Calculated properties

* LuCuGe [#187]: DFT-r2SCAN total magnetic moment per atom 0.00 Bohr magnetons per atom
* LiLaW2O8 [#2]: r2SCANh formation energy -2.73 eV atom⁻¹
* ZrTa2N4 [#12]: DFT-r2SCAN formation energy -1.43 eV atom⁻¹
* chalcopyrite ZnSnAs2 [#122]: rev-vdW-DF2 formation energy -0.18 eV atom⁻¹ [measured: formation enthalpy = -58.6 kJ/mol]
* MgHgS2 [I-42d]: HSEsol formation energy -0.92 eV atom⁻¹
* NaCl-type LaO: linear response in PBEsol total EPC strength 0.56 [measured: electron–phonon coupling constant = 0.68 (polycrystal, by McMillan's formula, McMillan equation)]
* HgGa4Sb4Te [#160]: DFT-r2SCAN phonon thermal conductivity κph in the direction where it is highest, from the Boltzmann equation with r2SCAN at 300 K 4.79 W/mK
* Ba2Mg2Sb3 [#12]: r2SCAN+rVV10 total magnetic moment per atom 0.00 Bohr magnetons per atom
* (211)-oriented B2 AgF surface: DFT-r2SCAN surface energy σ 0.51 J m-2
* Mg30MnCrO32 [#123]: r2SCAN+U Λ50 (r2SCAN+U phonon BTE, 300 K) 321.8 nm, relative weight of four-phonon processes in the scattering of heat-conducting phonons at 300 K (r2SCAN+U Boltzmann transport) 3.0 %
* MgAl2O4 spinel [#227], temperature: 300: Boltzmann equation in PBEsol average lattice thermal conductivity at 300 K from the Boltzmann transport equation (PBEsol) 33.25 W/mK, lattice thermal conductivity along the least conductive direction at 300 K (BTE, PBEsol) 33.25 W/mK, κL,max/κL,min at 300 K from the PBEsol phonon BTE 1.00, mean relative phonon linewidth at 300 K (BTE, PBEsol) 0.80 %, ratio of off-diagonal to total phonon thermal conductivity at 300 K in a PBEsol BTE calculation 3.52 % [measured: thermal conductivity = 14.6 W/(m K) (spinel, 300 K)]
* (041)-oriented EuRhIn2 surface [#63]: DFT-r2SCAN surface energy σ 0.94 J m-2
* HfTeS [#156]: optB86b-vdW crystallographic density Dx 7.20 g/cm^3, decomposition energy (negative if stable) 14 meV per atom, density of states at the Fermi energy 0.22 per eV per atom
* Zr2RhAl3 [R-3m], (21-31) surface: DFT-r2SCAN surface energy σ 2.01 J m-2
* Sr2Bi2O5 [#11]: DFT-HSE06 lattice contribution to the thermal conductivity at 300 K, maximum over all directions (Boltzmann transport, HSE06) 3.00 W/mK
* orthorhombic NdFeO3: HSE06, on the structure from r2SCAN+U clamped-ion dielectric permittivity ε(∞) 5.13 [measured: electronic permittivity = 5.53 (orthorhombic perovskite, single crystal, along b, 300 K, IR reflectivity above phonon frequencies)]
* Lu2UO6 [#150]: DFT-r2SCAN atomic volume 14.1 Å^3/atom
* Tm2Mo3Si4 [P21/c]: DFT-r2SCAN compression modulus 171 GPa
* Li4Ca3P4 [#71]: a fit to the RPA's screening (on r2SCAN's bands) screening parameter μ 1.22 Å⁻¹
* Sc2Ni2Cd3 [#65]: DFT-r2SCAN formation energy -0.34 eV atom⁻¹
* LiCu2O2 [#62]: DFT-r2SCAN formation energy -1.10 eV atom⁻¹ [measured: formation enthalpy = -555.8 kJ/mol, or -1.152 eV/atom (powder, 298 K, HCl solution calorimetry at room temperature)]
* Sc3PbS [Cmcm]: DFT-r2SCAN total magnetic moment per atom 0.00 Bohr magnetons per atom
* ZrSiTe4 [Cmc21]: DFT-HSE06 calculated band gap Eg 0.72 eV
* Rb2ZnSnTe4 [#121]: r2SCAN+rVV10 total magnetic moment per atom 0.00 Bohr magnetons per atom
* RbCrSnS4 [Pm]: r2SCAN+rVV10 (remark: without LO-TO splitting) highest optical phonon frequency at Γ 356 1/cm
* V4W3Al [Im-3m], spin-orbit: if heavy: the Boltzmann equation for a metal (on r2SCAN's electron-phonon coupling, with PBEsol's spin-orbit correction) resistivity due to electron-phonon scattering at 300 K 10.22 uOhm cm, minimum over directions of the phonon-limited resistivity ρ at 300 K (r2SCAN, with SOC correction if any) 10.22 uOhm cm, resistivity along the most resistive direction divided by that along the least resistive (r²SCAN, any spin-orbit correction included) 1.00, r2SCAN electron mean free path at 300 K, including any spin-orbit correction 16.6 nm, Drude relaxation time at 300 K (r2SCAN, with any spin-orbit correction) 25.5 fs, 300 K resistivity of 8-nm-wide square nanowires from r2SCAN, corrected for spin-orbit interaction where applicable 28.2 uOhm cm
* Pd5Al3 [#55]: DFT-r2SCAN compression modulus 175 GPa
* PrRu2SiC [#63]: DFT-r2SCAN formation energy -0.62 eV atom⁻¹
* Ca4Rh5P5 [#63]: r2SCAN+rVV10 total magnetic moment per atom 0.00 Bohr magnetons per atom
* SrCoGa4 [#51]: DFT-r2SCAN crystallographic density Dx 6.39 g/cm^3, decomposition energy (negative if stable) 59 meV per atom, cohesive energy per atom 3.33 eV atom⁻¹, density of states at the Fermi energy 0.33 per eV per atom
* Ni2Co(PO4)2 [#4]: Boltzmann equation in r2SCAN+U κC/(κP + κC) at T = 300 K (r2SCAN+U phonon BTE) 6.05 %, mean relative phonon linewidth at 300 K (BTE, r2SCAN+U) 1.70 %
* scheelite-type AgReO4: DFT-r2SCAN calculated minimum direct band gap 2.57 eV